Computed values

InAlSeTe (P3m1), Cd substituting for In (next to 1 Al and 3 Te), 1 in 8 by HSE06 hybrid DFT (remark: doubtful) → calculated widest DOS gap near the Fermi level E$_F$ 0.862 eV, total spin magnetic moment of the cell 0.000 Bohr magnetons, maximum site-projected spin moment 0.000 Bohr magnetons
Cd2ZnS3 (Imm2), neutral Cd-on-Zn antisite, 30-atom cell by r2SCAN+D4 → calculated widest DOS gap near the Fermi level E$_F$ 1.762 eV, calculated energy gap between occupied and unoccupied states 1.762 eV
cubic perovskite KTO, neutral tantalum vacancy, periodic cell with 35 atoms by r2SCAN meta-GGA → calculated widest DOS gap near the Fermi level E$_F$ 2.228 eV, calculated energy gap between occupied and unoccupied states 0.000 eV [experimental value: undoped KTaO3 (Pm-3m): band gap = 3.5 eV (powder, diffuse reflectance)]
CdSnO$_3$ (cadmium metastannate) (C2/m, No. 12), zinc replacing cadmium, 1-in-6 replacement by HSE06@PBE → calculated widest DOS gap near the Fermi level E$_F$ 2.305 eV, calculated energy gap between occupied and unoccupied states 2.305 eV [experimental value: undoped CdSnO3 (perovskite): band gap = 3.0 eV]
GeSi5N8 (Pm) by HSE06 hybrid DFT → calculated widest DOS gap near the Fermi level E$_F$ 5.500 eV, calculated energy gap between occupied and unoccupied states 5.500 eV
Cd$_2$Zn$_2$Se$_3$Te (P3m1, No. 156) by GGA-PBEsol → calculated widest DOS gap near the Fermi level E$_F$ 0.480 eV, calculated energy gap between occupied and unoccupied states 0.480 eV
ordered CaTe$_{0.75}$Se$_{0.25}$ (Pm$\bar{3}$m, No. 221) by HSE06@PBE → calculated widest DOS gap near the Fermi level E$_F$ 2.471 eV, calculated energy gap between occupied and unoccupied states 2.471 eV
BeCd$_3$S$_2$Se$_2$ (Cmm2, No. 35), neutral fluorine in an interstitial position, periodic cell with 32 atoms by GGA-PBEsol → calculated widest DOS gap near the Fermi level E$_F$ 1.212 eV, calculated energy gap between occupied and unoccupied states 0.000 eV
γ-Ge3N4 (Fd-3m), In substituting for Ge (4-fold site), 16.7% In by GGA-PBE → calculated widest DOS gap near the Fermi level E$_F$ 1.341 eV, calculated energy gap between occupied and unoccupied states 0.000 eV
GeI$_2$ (germanium diiodide), neutral iodine vacancy in a sheet, periodic cell with 36 atoms by HSEsol → calculated widest DOS gap near the Fermi level E$_F$ 1.566 eV, calculated energy gap between occupied and unoccupied states 0.773 eV, total spin magnetic moment of the cell 1 Bohr magnetons, maximum site-projected spin moment 0.097 Bohr magnetons
In4SbAs3 (P-43m) by B3LYP → calculated widest DOS gap near the Fermi level E$_F$ 0.769 eV, calculated energy gap between occupied and unoccupied states 0.769 eV
AlGa$_2$InSb$_4$ (Pmm2, No. 25), biaxially strained by -2.25% in the (100) plane (tetragonal {100}) by HSE06@PBE → calculated widest DOS gap near the Fermi level E$_F$ 0.720 eV, calculated energy gap between occupied and unoccupied states 0.720 eV